Simulation summary

Fe2Co in I4/mmm; r²SCAN+DMFT at 600 K with a fixed double counting; share of the density of states projected onto magnetic ions at the poorer gap edge in dynamical mean-field theory (0 if there is no gap or a wide band sets it): 0.00 %; average long-lived magnetic moment of the Fe atoms from DMFT: 2.05 μB
Ga₃BN₄ in Cm, monoclinic; AFQMC on cohesion (against r²SCAN); ΔE_coh (AFQMC − DFT): 0.07 eV per atom
MgMn₆Sn₆ in P6/mmm, hexagonal; r2SCAN; enthalpy of formation: -0.1 eV per atom
ZrGe₂ in Cmcm, orthorhombic, (0 0 1) facet; r2SCAN; workfunction: 4.2 eV
CaAs₂O₆ in P3̄1m, trigonal; r²SCAN, quasi-harmonic to first order; r2SCAN-calculated average linear thermal expansivity at room temperature: 6.3 ppm/°C; r²SCAN mean coefficient of linear thermal expansion (CLTE) between 300 and 1000 K: 7.9 ppm/°C; mode-averaged Grüneisen parameter at room temperature calculated with the r²SCAN functional: 0.90; isochoric temperature derivative of pressure at room temperature from r2SCAN: 2.23 MPa/K; r2SCAN lattice thermal expansion coefficient (1/a)(da/dT) at room temperature: 5.4 ppm/°C; r2SCAN lattice thermal expansion coefficient (1/b)(db/dT) at room temperature: 5.4 ppm/°C
Pt₉In₂Bi in P4/mmm, tetragonal; r2SCAN; volumetric mass density: 18.27 g/cm^3; formation energy with respect to competing phases: 20 meV/atom; E_coh: 5.17 eV per atom; D(EF): 0.48 per eV per atom
V₃Te in Pm3̄n, cubic; r²SCAN+rVV10, harmonic; lowest Γ-point optical phonon frequency (r2SCAN, negative if imaginary): 121 cm^-1; highest q = 0 phonon frequency from the analytic part of the r2SCAN dynamical matrix: 290 cm^-1; lowest r2SCAN phonon frequency at zone-boundary points q = G/2 (negative if imaginary): 85 cm^-1; r²SCAN minimum phonon frequency (negative if imaginary, otherwise set to 0): 0 cm^-1; max. phonon freq. (r2SCAN): 299 cm^-1; average phonon frequency (r2SCAN): 224 cm^-1
Sr2O(CN2) in C2/c; r2SCAN; enthalpy of formation: -1.6 eV per atom
CaLuCuS₃ in Cmcm, orthorhombic; HSE06; computed minimum direct band gap: 2.54 eV; volumetric mass density: 5.15 g/cm^3; formation energy with respect to competing phases: -1 meV/atom
ScGa₇N₈ in Cm, monoclinic, (0 0 1) facet, alternative termination; r2SCAN; surface energy per unit area: 1.8 J/m2
Ru₂VIn in Fm3̄m, cubic; r2SCAN; cell volume per atom: 15 Å3/atom
FeCo₅Ga₆ in Immm, orthorhombic; r²SCAN+DMFT at 600 K with a fixed double counting; share of the density of states projected onto magnetic ions at the poorer gap edge in dynamical mean-field theory (0 if there is no gap or a wide band sets it): 0.00 %
InRuO₄ in P2₁/c, monoclinic; r²SCAN+DMFT at 600 K with a fixed double counting; share of the density of states projected onto magnetic ions at the poorer gap edge in dynamical mean-field theory (0 if there is no gap or a wide band sets it): 0.00 %
InAlO₂ in R3̄m, rhombohedral; r²SCAN+rVV10; B0: 172 GPa
Ta₂O₅ in C2, monoclinic; HSE06; computed minimum direct band gap: 4.42 eV; computed Eg (with SOC): 3.89 eV [experimental value: Ta2O5 (Amm2): band gap = 4.0 eV (powder, diffuse reflectance); Ta2O5 (phase not stated): band gap = 4.0 eV (n-type)]
BaAs₂ in Pc, monoclinic; r2SCAN; net magnetization: 0.0 μB per atom
Sc7In3N2 in I4/mmm; r2SCAN; enthalpy of formation: -1.1 eV per atom
zeta-Mn₂N; r²SCAN+DMFT at 600 K, paramagnetic; largest single-axis instantaneous local moment from dynamical mean-field theory: 3.51 μB; energy gap from paramagnetic DMFT: 0.0 eV
CrB-type YGe in Cmcm; r2SCAN; cell volume per atom: 23 Å3/atom
Ba₃SrO₄ in Pm3̄m, cubic, (3 1 0) facet; r2SCAN; surface energy per unit area: 0.6 J/m2
Cs₃OBr in P6₃/mmc, hexagonal; r²SCAN+rVV10; cell volume per atom: 36 Å3/atom
V2O3 in C2/c; r²SCANh; net magnetization: 0.0 μB per atom
Cd₈Te₇S in F4̄3m, cubic; r²SCAN+rVV10; volumetric mass density: 5.69 g/cm^3; formation energy with respect to competing phases: 18 meV/atom; E_coh: 2.48 eV per atom
YCo2Si2 in I4/mmm; r2SCAN; volumetric mass density: 6.05 g/cm^3; formation energy with respect to competing phases: -96 meV/atom; E_coh: 5.34 eV per atom; D(EF): 0.42 per eV per atom